Calculated properties

| compound | space group | system | theory | remark | result | expt. |
|---|---|---|---|---|---|---|
| C40 NbSi2 | P6422 | - | r2SCAN | - | electronic DOS in a window of about ±0.2 eV centered on the Fermi energy 0.363 states/eV per atom | - |
| In₂NAs | R3m | - | BLYP | - | electronic DOS in a window of about ±0.2 eV centered on the Fermi energy 0.183 states/eV per atom; avg. Fermi velocity v_F 3.493 10⁵ m/s | - |
| InPd | P6̄m2 | on the lattice of LiPd | PBEsol | - | electron-phonon resistivity at 300 K 2.7 μΩ cm | - |
| AuAg₂In | P3m1 | - | PET-OMat-S (machine-learned potential) | doubtful: it relaxed to a cell whose proportions differ from the given one's by over 8% | G_Hill 13.44 GPa; Hill-averaged Young's modulus 37.80 GPa; stiffness matrix element C11 68.53 GPa; stiffness matrix element C12 55.99 GPa; stiffness matrix element C13 73.60 GPa; stiffness matrix element C33 126.9 GPa | - |
| HfTaC2 | P4/nmm | - | revPBE | doubtful: it includes the strain energy of another functional's geometry | formation energy per atom -0.82 eV per atom | - |
| GaBAsSb | R3m | - | PBEsol | without LO-TO splitting | maximum zone-center phonon frequency (no LO-TO splitting) 608 cm⁻¹ | - |
| In₂GaP₃ | I4̄m2 | - | PBE | - | atomic volume 24.5 A^3/atom | - |
| rock-salt AgBr | Fm-3m | at 4 GPa | PET-OMAD-S (machine-learned potential) | - | atomic volume 21.4 A^3/atom | AgBr (Fm-3m) at ambient pressure: volume 24.07 Å³/atom (diffraction) |
| Cd₂ZnSeTe₂ | I4̄m2 | - | PBEsol | doubtful | ⟨ε_∞⟩ 9.488; direction-averaged n(0) 3.080 | - |
| ordered Mg₀.₅Cd₀.₅Se | P3m1 | - | revTPSS | - | atomic volume 27.8 A^3/atom | - |
| TiMoCu₂ | P4mm | - | EAM (force field) | doubtful: it relaxed to a cell whose proportions differ from the given one's by over 8% | bulk modulus 127 GPa | - |
| B20 PtAl | P213 | - | optB86b-vdW | - | electronic DOS in a window of about ±0.2 eV centered on the Fermi energy 0.176 states/eV per atom | - |
| GaAl₂PSb₂ | Cm | - | PBEsol | - | polycrystalline P-wave velocity 5.024 km s⁻¹; polycrystalline shear wave velocity 2.833 km s⁻¹; Debye temperature Θ_D from the average sound velocity 317.6 K | - |
| ordered Mg₀.₅Zn₀.₅O | P4/mmm | +2.4% biaxial strain in the (110) plane, other dimensions held | PET-MAD-S 1.6 (machine-learned potential) | - | energy relative to the unstrained structure 12.18 meV atom⁻¹; mean in-plane normal stress in the tension-positive convention 7.952 GPa | - |
| CaPb₃ | Pm3̄m | - | WC | doubtful | electronic DOS in a window of about ±0.4 eV centered on the Fermi energy 0.475 states/eV per atom | - |
| MoSi₂C₃ | P3m1 | - | PBEsol | - | formation energy per atom 0.11 eV per atom | - |
| ordered W₀.₈₇₅Mo₀.₁₂₅ | Pm3̄ | - | PET-OMAD-S (machine-learned potential) | - | atomic volume 15.9 A^3/atom | - |
| AlB₂N₃ | I4̄m2 | +0.8% biaxial strain in the (001) plane | revPBE | doubtful | harmonic average of the effective mass of holes over crystal directions 0.792 m₀ | - |
| Na₂LiF₃ | Immm | - | PBE+D3(BJ) | - | formation energy per atom -2.82 eV per atom | - |
| wurtzite aluminum nitride | - | +3% uniaxial strain along [1-100] | WC | - | average electron effective mass 0.29 m₀ | - |
| GaAl₂P₂As | P3m1 | +3% biaxial strain in the (0001) plane | GFN1-xTB (tight binding) | - | energy relative to the unstrained structure 15.98 meV atom⁻¹; mean in-plane normal stress in the tension-positive convention 3.799 GPa | - |
| RbLaO₂ | R3̄m | - | HSEsol | - | computed band gap 4.75 eV | - |
| K₂PdC₂ | P3̄m1 | +1.5% uniaxial strain along [0001] | GLLB-SC | - | average electron effective mass 0.49 m₀ | - |
| BeTe (beryllium telluride) | F4̄3m | +3.6% biaxial strain in the (110) plane | GW (G₀W₀@PBE) | - | computed E_g^dir 4.033 eV | unstrained BeTe (F-43m): smallest direct gap 4.1 eV (298 K) |
| TiVC₂ | P4̄m2 | - | PET-MAD-S 1.6 (machine-learned potential) | - | atomic volume 12.3 A^3/atom | - |
| TiNbC₂ | P4/mmm | - | PBEsol | - | crystallographic density D_x 6.517 g cm⁻³; average nearest-neighbor distance ⟨d_NN⟩ 2.185 angstrom; mean bond length at the Ti site for 6-fold coordination 2.190 angstrom; mean bond length at the Nb site for 6-fold coordination 2.190 angstrom | - |
| TiC₂ (titanium dicarbide) | P6/mmm | - | PBEsol | - | electronic DOS in a window of about ±0.2 eV centered on the Fermi energy 0.343 states/eV per atom; avg. Fermi velocity v_F 4.790 10⁵ m/s | - |
| periclase (magnesium oxide) | - | -1% biaxial strain in the (001) plane | MACE-MPA-0 (machine-learned potential) | - | energy relative to the unstrained structure 1.849 meV atom⁻¹; mean in-plane normal stress in the tension-positive convention -3.149 GPa | - |
| NaCl-type strontium sulfide | - | - | PET-OMAD-S (machine-learned potential) | without LO-TO splitting | maximum zone-center phonon frequency (no LO-TO splitting) 183 cm⁻¹ | zone-centre TO phonon 194 cm⁻¹ (NaCl type) |
| NbRuRhAl | P4mm | - | PBEsol+SOC | - | computed band gap 0.00 eV | - |
| zinc-blende boron phosphide | - | -2.4% uniaxial strain along [111] | PET-OMat-S (machine-learned potential) | - | energy relative to the unstrained structure 8.309 meV atom⁻¹; uniaxial stress σ (positive in tension) -9.439 GPa | - |
| AlB2-type TiB2 | P6/mmm | -1% biaxial strain in the (0001) plane | PET-OMat-S (machine-learned potential) | - | energy relative to the unstrained structure 3.585 meV atom⁻¹; mean in-plane normal stress in the tension-positive convention -6.762 GPa | - |